Simulation summary

1. AcBC2N2 (space group P-1): r²SCAN heat of formation -0.50 eV per atom
2. LuBiO (space group P4/nmm): HSE heat of formation -2.12 eV per atom
3. Cs2NaCeCl6 (space group Fm-3m): r²SCAN heat of formation -2.46 eV per atom [experiment: formation enthalpy = -2389 kJ/mol (ideal cryolite (elpasolite), cubic, single crystal, 298 K, solution calorimetry with thermochemical cycle)]
4. MgBeVN3 (space group Cc): r²SCAN heat of formation -1.06 eV per atom
5. MoOsSi (space group Pnma): r²SCAN heat of formation -0.28 eV per atom
6. vacancy-ordered double perovskite Rb2PdCl6 (space group Fm-3m): r2SCAN+rVV10 heat of formation -1.49 eV per atom
7. Ag2WS4 (space group I-42m): r2SCANh heat of formation -0.39 eV per atom
8. vanadium monoxide (space group R-3m): PBE+U heat of formation -2.04 eV per atom [experiment: VO (Fm-3m): formation enthalpy = -100 kcal/mol (298 K)]
9. Fe2Si3 (space group P-4c2): r²SCAN heat of formation -0.17 eV per atom
10. CaLa3Co3C3 (space group Amm2): r²SCAN heat of formation -0.14 eV per atom
11. Sr2HgPb (space group Fm-3m): r²SCAN heat of formation -0.72 eV per atom
12. perovskite-type CeRh3B: r²SCAN heat of formation -0.80 eV per atom
13. LiPd2F5 (space group I41/amd): r²SCAN heat of formation -1.76 eV per atom
14. As4S4·2H2O (space group P1): r2SCAN+D4 heat of formation -0.51 eV per atom
15. LaTeBr (space group Pmmn): r2SCAN+rVV10 heat of formation -1.97 eV per atom
16. CeCoAl2 (space group Cmcm): r²SCAN heat of formation -0.34 eV per atom
17. LiFe(SeO3)2 (space group I-42d): r2SCAN+U heat of formation -1.39 eV per atom
18. NiF3 (space group P21/c): r2SCAN+U heat of formation -1.82 eV per atom
19. ScPtAs (space group Pnma), NSP calculation: GGA-PBE heat of formation -1.08 eV per atom
20. Na4Hg3O4 (space group P4/mmm): r2SCAN+rVV10 heat of formation -1.09 eV per atom
21. Y4Fe3O12 (space group C2): r2SCAN+U heat of formation -2.70 eV per atom
22. AgScSe2 (space group C2): r2SCAN+rVV10 heat of formation -1.26 eV per atom
23. CuB3As2S2 (space group Pmn21): r²SCAN heat of formation -0.03 eV per atom
24. cobalt oxide hydroxide (space group P3m1): r2SCAN+rVV10 heat of formation -1.24 eV per atom
25. spinel NiFeAlO4 (space group Imma): GGA-PBE heat of formation -1.74 eV per atom
26. CaMo2B6 (space group P6/mmm): GGA-PBE heat of formation -0.34 eV per atom
27. Ti2W4Ni3B6 (space group Immm): r²SCAN heat of formation -0.60 eV per atom
28. LaAl3Ge3 (space group P63/mmc): r²SCAN heat of formation -0.35 eV per atom
29. Na3NiH5 (space group I4mm): r²SCAN heat of formation -0.23 eV per atom
30. tetratantalum hafnium pentacarbide (space group P63/mmc): r²SCAN heat of formation -0.76 eV per atom
31. double perovskite La2CuRuO6: r²SCAN heat of formation -2.40 eV per atom
32. Li2MgSb (space group Fm-3m): GGA-PBE heat of formation -0.39 eV per atom